Computed values

Calculations on Ba1 O6 Ru2 Sr1 in Fm-3m, cubic (at 7.5 GPa) with MACE-MPA-0 (machine-learned potential) yield a volume of 13 Å^3/atom.
Calculations on ordered Mg0.5Zn0.5O in P4/mmm, tetragonal with MACE-MPA-0 (machine-learned potential) yield a volume of 10 Å^3/atom.
With PBEsol, we obtain for Co8 Nb1 Ta2 Ti1 in R3m, rhombohedral an electronic DOS in a window of about ±0.4 eV centered on the Fermi energy of 1.411 states/eV per atom, a spin polarisation near the Fermi level of -6.03 % and a largest atomic spin magnetic moment of 0.221 μB.
With rev-vdW-DF2, we obtain for ordered SnS0.25Se0.75 in Pm, monoclinic a volume of 27 Å^3/atom.
Calculations on HfZr5N6 in C2/m (+1% uniaxial strain along [001]) with PBE yield a volume of 12 Å^3/atom.
With MACE-MPA-0 (machine-learned potential), we obtain for ordered Ga0.8Al0.2Sb in I-4, tetragonal a volume of 30 Å^3/atom.
Calculations on tellurium-I (-2.4% biaxial strain in the (0001) plane) with r2SCAN+D3(BJ) (remark: without LO-TO splitting) yield a maximum zone-center phonon frequency (no LO-TO splitting) of 134 1/cm. In the lab, unstrained Te (trigonal, P3121) shows a highest zone-centre phonon of 140 cm⁻¹ (300 K, Raman scattering).
Calculations on SiZrO4 in P-4m2 (at 3 GPa) with PBE yield a volume of 10 Å^3/atom. As measured, SiZrO4 (I41/amd) at ambient pressure has a volume of 10.94 Å³/atom (diffraction).
Calculations on Ca1 Cd2 P2 in P-3m1, trigonal (-0.8% uniaxial strain along [11-20]) with HSE06@PBE yield a theoretical energy band gap of 1.7 eV. Experimentally, unstrained Ca1 Cd2 P2 (P-3m1) has a band gap of 1.58 eV (powder, photoluminescence).
With r2SCAN, we obtain for Ge2 Si2 Ti3 Zr1 in Pm, monoclinic (at 16 GPa) an a of 4.997 angstrom, a cell parameter along the b axis of 3.583 angstrom, a lattice parameter c of 6.995 angstrom, a density of 6.165 g/cm3, a nearest-neighbor distance averaged over all atoms of 2.473 angstrom and a distance from silicon to the closest atom in its first coordination shell of 2.334 angstrom.
With r2SCAN, we obtain for ordered RbCl0.8I0.2 in P4/mmm, tetragonal an electron band mass of 0.44 m₀.
Calculations on Cu1 In1 in R-3m, rhombohedral with PBEsol yield a density of 8.535 g/cm3, a nearest-neighbor distance averaged over all atoms of 2.743 angstrom, an a of 3.107 angstrom, a lattice parameter c of 12.45 angstrom and a min. NN distance for Cu of 2.743 angstrom.
With PBE0@PBE, we obtain for Ba2 O6 Pb1 Zr1 in Fm-3m, cubic (+0.75% biaxial strain in the (111) plane) a theoretical energy band gap of 4.5 eV.
Calculations on Co1 Mn1 O6 Sr2 in P4/mmm, tetragonal with PET-OMat-S (machine-learned potential) yield a lowest zone-center optical phonon frequency (negative if imaginary) of 107.8 1/cm.
With LDA, we obtain for pyrite-type iridium oxide an electronic DOS in a window of about ±0.4 eV centered on the Fermi energy of 0.618 states/eV per atom.
Calculations on As1 K1 Mg1 in P4/nmm, tetragonal with AM05 yield a volume of 27 Å^3/atom.
Calculations on In1 O3 V1 in Pnma, orthorhombic with PBE (remark: doubtful: it includes the strain energy of another functional's geometry) yield a formation energy of -2.0 eV per atom.
Calculations on LaBiAl2O6 in P42/mcm with LDA yield a reciprocal of the direction-averaged inverse hole effective mass of 1.235 m₀.
With PBE, we obtain for Ag3In in Cmmm (remark: doubtful) a Fermi-surface average of vF of 10.32 10⁵ m/s.
Calculations on Cu2 Ga1 In1 O4 in P-3m1, trigonal with PBE yield a theoretical energy band gap of 0.4 eV.
With PBEsol+D3(BJ), we obtain for Na1 Sb2 in Fd-3m, cubic a bulk modulus of 46 GPa.
With PBE, we obtain for C3 Si7 in R3m, rhombohedral (+1.5% biaxial strain in the (0001) plane) an electronic DOS in a window of about ±0.2 eV centered on the Fermi energy of 0.188 states/eV per atom and a mean in-plane normal stress in the tension-positive convention of 2.222 GPa.
Calculations on Si4 Ta1 Ti2 V1 in Pmmm, orthorhombic (+2.4% uniaxial strain along [100]) with rSCAN yield an electronic DOS in a window of about ±0.2 eV centered on the Fermi energy of 0.549 states/eV per atom.
With PW91, we obtain for ZnS in P63/mmc (remark: doubtful: it includes the strain energy of another functional's geometry) an energy relative to the R3m phase of 342.6 meV/atom.